First-principles data

Within PBEsol, GaAl₃AsP₂Sb in Cm, No. 8 is found to have a volume per atom of 23 Å³/atom.
NaIrTe₂ in P6₃/mmc, No. 194 (under biaxial strain of -1.5% in the (0001) plane) was studied in r2SCAN, where its volume per atom equals 26 Å³/atom.
Within HSE06, Ca₃CoC₄ in C2/m, No. 12 is found to have a volume per atom of 15 Å³/atom.
Within r2SCAN, H-phase Ti₂AlC is found to have a volume per atom of 14 Å³/atom.
Within PET-MAD-S 1.6 (machine-learned potential), TiPdZn₂ in F-43m, No. 216 is found to have a volume per atom of 14 Å³/atom.
Ca₂H₃Br in P-3m1, No. 164 was studied in HSE06, where its volume per atom equals 15 Å³/atom.
Within vdW-DF, HfWMo2Te8 in C2 is found to have a volume per atom of 30 Å³/atom.
cubic Cs₂NaAlF₆ in Fm-3m, No. 225 was studied in PBEsol, where its volume per atom equals 16 Å³/atom. Experiment gives Cs2NaAlF6 (R-3m) a volume of 16.42 Å³/atom (diffraction).
Sc2CuGa3 in P3m1 was studied in vdW-DF2, where its volume per atom equals 19 Å³/atom.
Within PBEsol, Mg₃Sc₄Cu in P4/mmm, No. 123 is found to have a volume per atom of 21 Å³/atom.
Within BEEF-vdW, SnSb₃ in Pmm2, No. 25 is found to have a volume per atom of 33 Å³/atom.
Within HSE06, RuAl2 in Fddd (-0.75% uniaxial strain along [010]) is found to have a volume per atom of 14 Å³/atom.